1. Ni in Fm-3m: r2SCAN elastic stiffness c12 174.6 GPa, elastic stiffness c44 145.0 GPa, largest on-site spin moment 0.738 μB, ν_VRH 0.291, longitudinal wave velocity of the polycrystalline aggregate 6.256 km/s, polycrystalline transverse sound velocity 3.398 km/s; vs experiment: C12 150 GPa (fcc, single crystal, 300 K), C44 124.2 GPa (fcc), ordered moment 0.62 μB (for Ni, neutron scattering), Poisson's ratio 0.31 (fcc), longitudinal speed of sound 5608 m/s, or 5.608 km/s (293 K, unmagnetized, soft), transverse speed of sound 2.98 km/s (polycrystal, ultrasonic)